Cd3Mg4O7 (space group Imm2) by PET-OMat-S (machine-learned potential) → V/N 14.1 Å3/atom
PbZn4Se5 (space group I4/mmm), on the lattice of PbSn4Se5 by rev-vdW-DF2 → theoretical band gap 0.00 eV
Al3NP2 (space group P3m1) by MACE-MPA-0 (machine-learned potential) (remark: without LO-TO splitting) → highest Γ-point phonon frequency 639 1/cm
AuHf2 (space group I4/mmm) by GGA-PBE → lowest Γ-point phonon frequency excluding acoustic modes (imaginary reported as negative) 79.78 1/cm
TaSSe (space group P6_3mc) by RPBE (remark: doubtful) → electronic density of states near the Fermi level (within about 0.4 eV) 0.626 states/eV per atom
ZnCd2SeTe2 (space group P3m1), -0.75% (0001) biaxial strain by PET-OMAD-S (machine-learned potential) → E_strained − E_unstrained 0.866 meV atom⁻¹, mean in-plane normal stress in the tension-positive convention -0.617 GPa
MoTiN2 (space group P-3m1) by GGA-PBE → electronic density of states near the Fermi level (within about 0.2 eV) 0.290 states/eV per atom
pyrochlore Lu2Ti2O7 (space group Fd-3m) by GGA-PBEsol → theoretical band gap 2.56 eV
In3Ag3Au2 (space group Pmm2), -1.5% [100] uniaxial strain by GGA-PBEsol → V/N 18.6 Å3/atom
ordered Ga0.75Al0.25N (space group P-43m) by PET-MAD-S 1.6+D3(BJ) (machine-learned potential) (remark: without LO-TO splitting) → highest Γ-point phonon frequency 716 1/cm
calcite-type InBO3 (space group R-3c) by GGA-PBEsol → V/N 10.5 Å3/atom; vs experimental value: volume 10.36 Å³/atom (296 K, diffraction)
MoS2, sheet, -1.6% uniaxial strain in its plane, at right angles to a shortest lattice vector by REBO (force field) (remark: without LO-TO splitting) → highest Γ-point phonon frequency 504 1/cm
1T-TiSe2 by r²SCAN → electronic density of states near the Fermi level (within about 0.2 eV) 0.243 states/eV per atom, average electron speed at the Fermi level 3.910 10⁵ m/s
HfSiO4 (space group Cmmm), +2.4% (001) biaxial strain by HSE → theoretical minimum direct band gap 3.290 eV
Mg3ZnO4 (space group Cmmm), -1.2% biaxial strain in the (001) plane by GGA-PBEsol → static k value 12.0
Rb2Mg2SbBi (space group P4mm), +1% [001] uniaxial strain by GGA-PBE → average strain perpendicular to the loading direction -0.193 %
HgSnCl4, sheet by GGA-PBE → theoretical band gap 1.96 eV
AlSc2B3N6 (space group P3m1), at the lattice parameters of Ga2AlB3N6 by r²SCAN+rVV10 → theoretical band gap 0.00 eV
Al2GaPAs2 (space group P3m1), +1.5% [0001] uniaxial strain by HSE06@PBE → theoretical minimum direct band gap 1.952 eV
Ge3S2Se2Te2 (space group C2/m) by rev-vdW-DF2 → theoretical density 5.359 g/cm^3, average nearest-neighbor distance 2.533 Å, a 14.01 Å, cell parameter along the b axis 3.371 Å, cell parameter along the c axis 9.593 Å, β (conventional cell) 108.0 degrees
V2Cu3Sb4 (space group P6_3/mmc), -2.25% strain along the [1-100] axis, no transverse cell relaxation by r²SCAN → theoretical band gap 0.00 eV
SnTiS3Se (space group P3m1), -1.5% (0001) biaxial strain by PBE+D3(BJ) → theoretical band gap 0.00 eV
EuGeN2 (space group P3m1) by GGA-PBEsol (remark: doubtful) → electronic density of states near the Fermi level (within about 0.2 eV) 0.837 states/eV per atom, DOS spin polarization near E_F 87.80 %
NbPCl (space group P-6m2), pressure: 6 GPa by GGA-PBE → theoretical band gap 0.00 eV
ordered Si0.5Ge0.5 (space group R-3m) by PET-OMAD-S (machine-learned potential) → elastic stiffness coefficient c44 40.28 GPa, VRH Poisson's ratio 0.250, empirical Vickers hardness estimate 6.885 GPa, longitudinal sound velocity v_l (polycrystalline) 5.892 km/s, transverse acoustic velocity v_T in polycrystalline form 3.402 km/s, Debye characteristic temperature from elastic data 406.1 K
Cu3SbTe4 (space group Pm-3m) by GGA-PBEsol → formation energy 0.23 eV atom⁻¹
K3P (space group P6_3/mmc) by GGA-PBEsol → V/N 34.3 Å3/atom
GaIn2BAs4 (space group I-4), +2% (100) biaxial strain by PET-OMat-S (machine-learned potential) → V/N 23.8 Å3/atom
YGaN2 (space group R-3m), on the lattice of YInN2 by PBE0@PBE → theoretical band gap 2.55 eV
Cd5STe4 (space group R3m), -0.8% uniaxial strain along [11-20] by GGA-PBEsol → average strain perpendicular to the loading direction 0.272 %
rock-salt VC (space group Fm-3m) by rVV10 → elastic stiffness coefficient c44 182.0 GPa, VRH Poisson's ratio 0.221, longitudinal sound velocity v_l (polycrystalline) 9.948 km/s, transverse acoustic velocity v_T in polycrystalline form 5.952 km/s, Debye characteristic temperature from elastic data 936.8 K; vs experimental value: Poisson's ratio 0.22 (cubic)
KNaZn2F6 (space group Fm-3m), at 3 GPa by PET-OMAD-S (machine-learned potential) (remark: without LO-TO splitting) → highest Γ-point phonon frequency 571 1/cm